Computed values

When KMnF4 in P4/mmm is calculated with DFT-HSE06, the site magnetic moment (max.) is 3.25 Bohr magnetons, the μ_0M is 0.00 T and the energetic preference for ferromagnetism over the lowest-lying alternative ordering is -15 meV per magnetic atom. In the lab, KMnF4 (P21/c) shows an ordered moment of 2.83 μB (for Mn, 1.5 K, neutron powder diffraction).
When Mn2VO5 in #12 is calculated with r²SCAN+U, the site magnetic moment (max.) is 3.98 Bohr magnetons, the μ_0M is 0.97 T and the energetic preference for ferromagnetism over the lowest-lying alternative ordering is 2 meV per magnetic atom.
When Th4Co3Sb8 in #111 is calculated with r²SCAN+rVV10 (remark: the magnetic order is undecided), the site magnetic moment (max.) is 1.44 Bohr magnetons, the μ_0M is 0.11 T, the absolute spin polarisation at the Fermi level is 19 % and the energetic preference for ferromagnetism over the lowest-lying alternative ordering is 1 meV per magnetic atom.
When BaSr2Y2Cu2PtO10 in C2/m is calculated with r²SCAN+U, the site magnetic moment (max.) is 0.64 Bohr magnetons, the μ_0M is 0.00 T and the energetic preference for ferromagnetism over the lowest-lying alternative ordering is -3 meV per magnetic atom.
When W7Al in #229 is calculated with DFT-r2SCAN (remark: the magnetic order is undecided), the site magnetic moment (max.) is 0.07 Bohr magnetons, the μ_0M is 0.03 T, the absolute spin polarisation at the Fermi level is 12 % and the energetic preference for ferromagnetism over the lowest-lying alternative ordering is 0.5 meV per magnetic atom.
When chiolite-type K5V3F14 is calculated with r²SCAN+U (remark: the magnetic order is undecided), the site magnetic moment (max.) is 1.55 Bohr magnetons, the μ_0M is 0.00 T and the energetic preference for ferromagnetism over the lowest-lying alternative ordering is -3 meV per magnetic atom. As measured, it has an ordered moment of 1.5 μB (chiolite type, single crystal, for V, 4.2 K, V(2) site, approximate, neutron diffraction) and a saturation moment per atom of 0.0977 μB (chiolite type).
When 3R-NbSe2 in R3m is calculated with r²SCAN+rVV10 (remark: the magnetic order is undecided), the site magnetic moment (max.) is 0.55 Bohr magnetons, the μ_0M is 0.15 T, the absolute spin polarisation at the Fermi level is 71 % and the energetic preference for ferromagnetism over the lowest-lying alternative ordering is 3 meV per magnetic atom.
We ran DFT-r2SCAN on MnSc2O4 in #227 and found that its site magnetic moment (max.) is 4.06 Bohr magnetons, its μ_0M is 0.00 T and its energetic preference for ferromagnetism over the lowest-lying alternative ordering is -9 meV per magnetic atom.
When chromium(III) phosphate in #74 is calculated with r²SCAN+U, the site magnetic moment (max.) is 2.44 Bohr magnetons, the μ_0M is 0.00 T and the energetic preference for ferromagnetism over the lowest-lying alternative ordering is -7 meV per magnetic atom. Experimentally, CrPO4 (Cmcm) has an ordered moment of 2.55 μB (for Cr, give or take 0.1, at 5 K, by neutron diffraction, on a powder).
We ran DFT-r2SCAN on Na2VO3 in #62 (remark: the magnetic order is undecided) and found that its site magnetic moment (max.) is 0.72 Bohr magnetons, its μ_0M is 0.16 T and its energetic preference for ferromagnetism over the lowest-lying alternative ordering is 0.0 meV per magnetic atom.
When Ra2Cu3O5 in #65 is calculated with r²SCAN+U, the site magnetic moment (max.) is 0.56 Bohr magnetons, the μ_0M is 0.00 T and the energetic preference for ferromagnetism over the lowest-lying alternative ordering is -143 meV per magnetic atom.
When trirutile nickel tantalate is calculated with DFT-r2SCAN, the site magnetic moment (max.) is 1.66 Bohr magnetons, the μ_0M is 0.00 T and the energetic preference for ferromagnetism over the lowest-lying alternative ordering is -7 meV per magnetic atom. Experiment gives it an ordered moment of 1.6 μB (for Ni, 1.5 K, neutron powder diffraction).
We ran DFT-r2SCAN on CoRu3 in #59 and found that its site magnetic moment (max.) is 1.44 Bohr magnetons, its μ_0M is 0.00 T and its absolute spin polarisation at the Fermi level is 0.00 %.
When Ce2CoSi2 in #12 is calculated with DFT-r2SCAN (remark: the magnetic order is undecided), the site magnetic moment (max.) is 1.23 Bohr magnetons, the μ_0M is 0.13 T, the absolute spin polarisation at the Fermi level is 79 % and the energetic preference for ferromagnetism over the lowest-lying alternative ordering is 0.0 meV per magnetic atom.
We ran DFT-r2SCAN on TiPt in P-3m1 and found that its site magnetic moment (max.) is 0.87 Bohr magnetons, its μ_0M is 0.00 T, its absolute spin polarisation at the Fermi level is 0.00 % and its energetic preference for ferromagnetism over the lowest-lying alternative ordering is -28.9 meV per magnetic atom.
We ran r²SCAN+U on Ni2Mn3O8 in R-3m and found that its site magnetic moment (max.) is 2.69 Bohr magnetons, its μ_0M is 0.75 T and its energetic preference for ferromagnetism over the lowest-lying alternative ordering is -48 meV per magnetic atom.